{"compound": "AgInSTe", "space_group": "I212121", "method": "r2SCAN0", "calculated band gap E_g [eV]": 2.1}
{"compound": "Cs2H4Pb", "space_group": "I4/mmm", "method": "HSE06", "calculated band gap E_g [eV]": 0.6}
{"compound": "FrRb2TaO4", "space_group": "I-42m", "system": "+2% biaxial strain in the (001) plane, other dimensions held", "method": "DD-PBE0", "calculated band gap E_g [eV]": 6.5}
{"compound": "KPtO6I", "space_group": "P312", "method": "GW (G0W0 from PBEsol)", "calculated band gap E_g [eV]": 4.0}
{"compound": "BiCuIn2Se2", "space_group": "I-4m2", "method": "SOGGA", "calculated band gap E_g [eV]": 0.0}
{"compound": "BeAg2GeO4", "space_group": "I-4", "method": "HSE06", "calculated band gap E_g [eV]": 2.2}
{"compound": "CdPb2SnTe4", "space_group": "R3m", "system": "under uniaxial strain of +2% in the [0001] direction, other dimensions fixed", "method": "HSE06", "calculated band gap E_g [eV]": 0.6}
{"compound": "AsGa4In3P6", "space_group": "R3m", "system": "under biaxial strain of -1.5% in the (0001) plane", "method": "DSH", "calculated band gap E_g [eV]": 1.7}
{"compound": "Ba3CdRh6Zn2", "space_group": "C2/m", "method": "HISS", "calculated band gap E_g [eV]": 0.0}
{"compound": "LaPRh2Si2", "space_group": "I4/mmm", "method": "PBEsol", "calculated band gap E_g [eV]": 0.0}
{"compound": "ScSbO4", "space_group": "P21/c", "method": "GW (G0W0 from HSE06)", "calculated band gap E_g [eV]": 4.9}
{"compound": "AlGaO12W2Y2", "space_group": "P-3", "method": "mBEEF", "calculated band gap E_g [eV]": 3.6}
{"compound": "Cd3S4Se2Zn3", "space_group": "P3m1", "method": "TASK", "calculated band gap E_g [eV]": 2.7}
{"compound": "BiGe2P3Zn2", "space_group": "C2", "method": "N12-SX", "calculated band gap E_g [eV]": 1.4}
{"compound": "Ag2CsKS4Zr", "space_group": "P2", "system": "+2.4% (010) biaxial strain, out-of-plane dimension fixed", "method": "DD-RSH-CAM", "calculated band gap E_g [eV]": 3.8}
{"compound": "Hf2TaV3N6", "space_group": "R32", "system": "on the lattice of Hf2TaNb3N6", "method": "AM05", "calculated band gap E_g [eV]": 0.0}
{"compound": "At3CsRb2", "space_group": "P-3m1", "system": "+1% (0001) biaxial strain, out-of-plane dimension fixed", "method": "HSE06", "calculated band gap E_g [eV]": 3.9}
{"compound": "ZnCdOS", "space_group": "Cc", "method": "HSE06", "calculated band gap E_g [eV]": 1.8}
{"compound": "InNb3", "space_group": "Pm-3n", "system": "at p = 6 GPa", "method": "HSE06", "calculated band gap E_g [eV]": 0.0, "expt.": "InNb3 (Pm-3n) at ambient pressure: band gap = 0 eV (a metal, no gap)"}
{"compound": "BaHN", "space_group": "Pnma", "method": "revM06", "calculated band gap E_g [eV]": 3.9}
{"compound": "lonsdaleite Si", "method": "GW (G0W0 from r2SCAN)", "calculated band gap E_g [eV]": 1.0, "expt.": "band gap = 1.2 eV (4-layer polytype, optical transmission)"}
{"compound": "Hf3TiC2Si2", "space_group": "P3m1", "method": "HSE06", "calculated band gap E_g [eV]": 0.0}
{"compound": "Ga2AlB2Sb5", "space_group": "R3m", "method": "rVV10", "calculated band gap E_g [eV]": 0.0}
{"compound": "NaSe2Ta", "space_group": "P-6m2", "method": "r2SCANh", "calculated band gap E_g [eV]": 0.9}
{"compound": "BO4V", "space_group": "I41/amd", "system": "in the BTaO4 lattice", "method": "DSH", "calculated band gap E_g [eV]": 2.2}
{"compound": "KAlBiH", "space_group": "P3m1", "method": "r2SCAN", "calculated band gap E_g [eV]": 1.1}
{"compound": "SeZn", "method": "HSE12s", "calculated band gap E_g [eV]": 2.6, "expt.": "band gap = 2.7 eV (zincblende, 298 K)"}
{"compound": "HfN2NbTi2", "space_group": "Pm", "method": "PBEsol+DMFT", "calculated band gap E_g [eV]": 0.0}
{"compound": "ScAlPAs", "space_group": "R3m", "system": "+1% biaxial strain in the (11-20) plane, other dimensions held", "method": "HSE06", "calculated band gap E_g [eV]": 1.5}
{"compound": "Al4SnO8", "space_group": "C2/m", "method": "HSE06", "calculated band gap E_g [eV]": 5.5}
{"compound": "AlAsCdSe", "space_group": "R3m", "method": "HSEsol", "calculated band gap E_g [eV]": 1.8}
{"compound": "CGe8Si", "space_group": "Imm2", "system": "under biaxial strain of -2.4% in the (001) plane", "method": "HSE06", "calculated band gap E_g [eV]": 0.0}